First-principles data

| Crystal | Space group | System | Functional | Remark | Result | expt. |
|---|---|---|---|---|---|---|
| (10-10)-oriented hexagonal diamond Sn surface | - | 8.0 Å film with H-terminated surfaces | PBE+D3 | - | theoretical smallest direct gap 0.656 eV | bulk Sn (Fd-3m): band gap = 0 eV (at an unstated temperature) |
| Al4 Ga4 N1 P1 Sb6 | I-42m, No. 121 | - | DFT (PBEsol) | - | volume 25.0 Å³ per atom | - |
| Ge2 Hf1 O8 Sn1 | I-4m2, No. 119 | - | DFT (PBEsol) | - | mean electron mass 0.30 electron masses | - |
| (100)-oriented Nb1 O4 Ti1 surface | I-4m2, No. 119 | 7.8 Å slab | DFT-LDA | - | work function 4.02 eV | - |
| (0001)-oriented alpha-quartz-type BeF2 surface | - | 7.0 Å slab | DFT-LDA | - | theoretical smallest direct gap 7.022 eV | - |
| Ge4 S3 Se1 | - | 2D sheet | DFT (PBE) | - | highest zone-centre vibration of the computed cell 321.1 cm⁻¹; energy of mixing from GeSe and GeS as such sheets 4.703 meV/atom | - |
| Mg8ZnCdO10 | C2/m | - | SevenNet-0+D3(BJ) (machine-learned potential) | - | transverse speed of sound in a polycrystal 4.310 km/s; elastic Debye temperature 666.3 K | - |
| Ge1 Ni1 Pd1 Si1 | P21/m, No. 11 | - | r2SCAN meta-GGA | - | theoretical band gap 0.00 eV | - |
| GaAl5Sb6 | Pm | neutral Al-on-Sb antisite (site 6 of 6), 24-atom cell, from the pure elements | MACE-MPA-0+D3(BJ) (machine-learned potential) | - | defect formation energy 1.80 eV | - |
| Ga2SeS | R3m | sheet, 3 layers | PBE+D3(BJ) | - | mean distance to the nearest neighbour 2.419 Å; height between the outermost atoms 20.38 Å; mean spacing of the layers 7.829 Å | - |
| Co1 Hf3 Hg2 Y3 | Amm2, No. 38 | neutral antisite cobalt on the mercury sublattice (Co(Hg)), 27 atoms per supercell, pure elements as reference | DFT (PBEsol) | - | defect formation energy 0.71 eV | - |
| (010)-oriented Ge1 Si1 surface | Cm, No. 8 | 6.0 Å film with H-terminated surfaces | BLYP | - | ionization potential 4.59 eV | - |
| (010)-oriented B2 In1 N4 Y1 surface | Cm, No. 8 | 4.3 Å slab | DFT (PBEsol) | doubtful: it includes the strain energy of another functional's geometry | surface energy 1.51 J/m² | - |
| Nb1 S2 Sc1 Se2 | Pm, No. 6 | - | optB88-vdW | - | density of states within about 0.4 eV of the Fermi level 0.229 states/eV per atom | - |
| (0001)-oriented 4H-Au surface | P63/mmc, No. 194 | 4.8 Å slab | DFT (PBEsol) | - | work function 5.64 eV | Au (Fm-3m): work function = 5.1 eV (photoelectric) |
| (100)-oriented F4 Mg1 Zn1 surface | Cmmm, No. 65 | 13.4 Å slab | DFT (PBE) | - | mean distance to the nearest neighbour 1.998 Å; distance between the film's outermost nuclei 12.73 Å; shortest distance between two atoms 1.916 Å | - |
| (0001)-oriented β-Si3N4 surface | P63/m, No. 176 | 7.3 Å slab | PET-MAD-S 1.6 (machine-learned potential) | - | surface energy 3.00 J/m² | Si3N4 (phase not stated): mean surface energy = 1.8 J/m² (clean powder) |
| (100)-oriented Ca1 Pd2 Si2 surface | I4/mmm, No. 139 | 6.2 Å slab | DFT-LDA | doubtful: it includes the strain energy of another functional's geometry | surface energy 1.53 J/m² | - |
| Mn1 Si2 | I4/mcm, No. 140 | arsenic on the silicon site (As(Si)), site fraction 1/16 | DFT (PBEsol) | - | density of states within about 0.4 eV of the Fermi level 0.700 states/eV per atom | - |
| O8 Si3 Zr1 | P3, No. 143 | neutral oxygen vacancy (V(O)) (site 3 of 4), 36-atom supercell | DFT (PBEsol) | - | theoretical widest gap near the Fermi level 4.795 eV; theoretical gap between filled and empty levels 4.795 eV | - |
| C4 Hf1 Ta3 | R-3m, No. 166 | phosphorus on the carbon site (P(C)) (next to 2 Hf and 4 Ta), doped at 1 in 16, biaxially strained by +3% in the (111) plane | r2SCAN meta-GGA | - | density of states within about 0.4 eV of the Fermi level 0.302 states/eV per atom | - |
| Au3 K3 Sb2 | R-3m, No. 166 | neutral antimony vacancy (V(Sb)), 32-atom supercell | DFT (PBEsol) | doubtful | net spin moment of the cell 0.249 μB; largest spin moment on one atom 0.009 μB | - |
| C1 Fe2 Li2 S1 | P4mm, No. 99 | - | DFT (PBE) | doubtful | density of states within about 0.4 eV of the Fermi level 0.472 states/eV per atom | - |
| Cd3ZnSeSTe2 | Cm | - | r2SCAN meta-GGA | - | volume 29.3 Å³ per atom | - |
| CuTe2Cl | P21/c | sheet, 1 layer | PBE+D3(BJ) | - | hole mass (harmonic mean over directions) 0.783 m_e | - |
| rock-salt YSb | Fm-3m | (110) surface, 10.8 Å film | DFT (PBEsol) | - | theoretical band gap 0.00 eV | - |
| (111)-oriented fcc Co surface | - | 8.1 Å slab | PW91 | - | net moment 1.67 μB per atom | - |
| TaNb | P21/m | (100) surface, 5.6 Å film | DFT (PBEsol) | - | surface energy 2.81 J/m² | - |
| (110)-oriented CuAu-type NiPt surface | - | 11.5 Å slab | DFT (PBE) | - | mean distance to the nearest neighbour 2.607 Å; distance between the film's outermost nuclei 9.555 Å; shortest distance between two atoms 2.577 Å | - |
| GaAlSb2 | Cm | - | DFT (PBE) | - | mean electron mass 0.03 electron masses | - |
| FeB-type MnB | Pnma | (001) surface, 4.1 Å film | DFT (PBEsol) | doubtful | work function 4.98 eV | - |
| S1 Se1 Ti2 | Imm2, No. 44 | - | r2SCAN meta-GGA | doubtful | density of states within about 0.2 eV of the Fermi level 0.175 states/eV per atom | - |